Simulation summary

formula  symmetry  system  functional  remark  result  measured
α-beryllium oxide  -  (10-10) biaxial strain, ε = +1.6%  DFT-PBEsol  -  lowest zone-center optical phonon frequency (negative if imaginary) 317.1 cm-1  -
Ge7SSe3Te3  Cm  -  DFT-r2SCAN  -  ΔHf -0.1 eV atom⁻¹  -
barium titanate  Amm2  -  DFT-PBEsol  doubtful: it includes the strain energy of another functional's geometry  ΔHf -3.2 eV atom⁻¹  BaTiO3 (P4mm): formation enthalpy -1659.8 kJ/mol (298 K)
ordered Ge0.4Si0.6  R3m  shear strain of +2.4% between the [11-20] and [0001] directions  PET-MAD-S 1.6 (machine-learned potential)  -  total energy per atom referenced to zero strain 1.584 meV/atom; shear stress τ 1.011 GPa  -
NbSi3CGe3  R3m  -  DFT-PBE  -  density of states within about 0.2 eV of the Fermi energy 0.496 states/eV per atom  -
H3AlO3  P212121  (001) biaxial strain, ε = -1%  DFT-PBE  -  cell parameter a 5.065 angstrom; lattice parameter b 5.105 angstrom; c-axis length 7.305 angstrom; density 2.743 g/cm3; avg. NN distance rNN 1.126 angstrom; shortest H–X distance (X in the first shell) 0.987 angstrom  H3AlO3 (P212121): a = 5.063 Å (neutron diffraction, on the paper's own axes); unstrained H3AlO3 (hydrargillite, P21/c): density 2.4 g/cm³
brookite (titanium dioxide)  -  -  HSEsol  -  calculated direct band gap 3.748 eV  band gap 3.2 eV (brookite)
ScInGaBN4  P2/m  -  DFT-PBEsol  -  density 4.822 g/cm3; avg. NN distance rNN 1.693 angstrom; cell parameter a 5.375 angstrom; lattice parameter b 3.407 angstrom; c-axis length 5.682 angstrom; β (conventional cell) 101.3 degrees  -
Li4Fe3CoO8  R-3m  under uniaxial strain of +1% in the [0001] direction  DFT-PBEsol  -  cell parameter a 5.760 angstrom; c-axis length 14.54 angstrom; density 4.556 g/cm3; avg. NN distance rNN 2.002 angstrom; shortest Co–X distance (X in the first shell) 1.937 angstrom; longest Co–neighbour distance in the first coordination sphere 1.937 angstrom  -
La2PbHfO6  R-3  under 4 GPa pressure  DFT-PBE  -  hole effective mass (harmonic mean over directions) 0.903 m0  -
SrTiO3  P4mm  +1.6% biaxial strain in the (001) plane, other dimensions held  DFT-r2SCAN  -  lowest zone-center optical phonon frequency (negative if imaginary) -170.1 cm-1  -
gallium telluride  -  two-dimensional crystal  DFT-PBEsol  -  mean 2D Young's modulus 58.74 N/m  -
SnSi9  I-4  -  HSE06@PBE  -  calculated band-gap energy 1.2 eV  -
InGaO3  R3c  +3% uniaxial strain along [0001]  DFT-r2SCAN  doubtful  hole effective mass (harmonic mean over directions) 1.487 m0  -
bismuth ferrite  P4mm  -  DFT-PBEsol  not the ground state  net magnetic moment μ 0.9 Bohr magnetons per atom  BiFeO3 (perovskite): saturation moment per atom 0.01 μB (in a saturating field, 5 K, weak ferromagnetism of canted antiferromagnet, epitaxial film, SQUID magnetometry)
lead iodide  -  two-dimensional crystal, biaxial strain ε∥ = +1%  TPSS  without LO-TO splitting  maximum zone-center phonon frequency (no LO-TO splitting) 115 cm-1  -
HfVO4  I41md  -  SevenNet-l3i5 (machine-learned potential)  -  average volume per atom 12 Å³/atom  -
ordered Ge2.5Si0.5N4  I-4  (001) biaxial strain, ε = +1%  DFT-PBEsol  -  total energy per atom referenced to zero strain 1.797 meV/atom; average in-plane stress (σxx + σyy)/2 (tensile > 0) 2.648 GPa  -
rutile-type silica  -  shear strain of +2.25% between the [001] and [110] directions  DFT-PBE  -  total energy per atom referenced to zero strain 2.908 meV/atom; shear stress τ 5.163 GPa  -
LiAgSiSe3  Cc  under 6 GPa pressure  DFT-PBEsol  -  average volume per atom 19 Å³/atom  -
ZnAl2O4 spinel  Fd-3m  +2.4% biaxial strain in the (001) plane  DFT-PBEsol  doubtful  hole effective mass (harmonic mean over directions) 1.141 m0  -
ordered ZnS0.5Se0.5  P3m1  ordering with P3m1 symmetry, 12% of pairs unlike  PET-OMat-S (machine-learned potential)  -  average volume per atom 22 Å³/atom  -
LiMnRhF6  P42nm  -  DFT-r2SCAN  -  largest on-site spin moment 4.590 μ_B  -
Cs2MnNiI6  P-3m1  -1.2% uniaxial strain along [1-100]  PET-OMat-S (machine-learned potential)  -  average volume per atom 41 Å³/atom  -
Ti2Nb2VN5  R3m  +1.5% biaxial strain in the (0001) plane, other dimensions held  DFT (LDA)  -  density of states within about 0.2 eV of the Fermi energy 0.498 states/eV per atom; total energy per atom referenced to zero strain 9.474 meV/atom; average in-plane stress (σxx + σyy)/2 (tensile > 0) 10.61 GPa  -
LuPd3  Pm-3m  -  revPBE  -  ΔHf -0.8 eV atom⁻¹  -
ordered CaMg0.5Zn1.5O3  R3  (0001) biaxial strain, ε = -1%  SevenNet-0 (machine-learned potential)  -  average volume per atom 14 Å³/atom  -
Li3Al2Bi2  C2/m  +2% biaxial strain in the (010) plane  DFT-PBEsol  -  density of states within about 0.2 eV of the Fermi energy 0.238 states/eV per atom; total energy per atom referenced to zero strain 4.545 meV/atom; average in-plane stress (σxx + σyy)/2 (tensile > 0) 1.588 GPa  -
beta-Nb2N  P-31m  -1.2% biaxial strain in the (0001) plane  PET-OMat-S (machine-learned potential)  -  total energy per atom referenced to zero strain 3.683 meV/atom; average in-plane stress (σxx + σyy)/2 (tensile > 0) -3.570 GPa  -
PtCuAsS2  Cmc21  -2.4% uniaxial strain along [010]  DFT-r2SCAN  -  cell parameter a 3.812 angstrom; lattice parameter b 15.45 angstrom; c-axis length 5.891 angstrom; density 7.615 g/cm3; avg. NN distance rNN 2.282 angstrom; shortest As–X distance (X in the first shell) 2.272 angstrom  PtCuAsS2 (Cmc21): a = 3.756, b = 15.876, c = 5.852 Å (diffraction, on the paper's own axes); unstrained PtCuAsS2 (daomanite, Ama2): density 7.57 g/cm³
inverse spinel Mg2SnO4  Imma  -  DFT-PBE  -  average volume per atom 12 Å³/atom  -
ZrPI  -  two-dimensional crystal, biaxial strain ε∥ = +3%  DFT-PBEsol  doubtful  conduction band minimum below the vacuum level 4.8 eV  -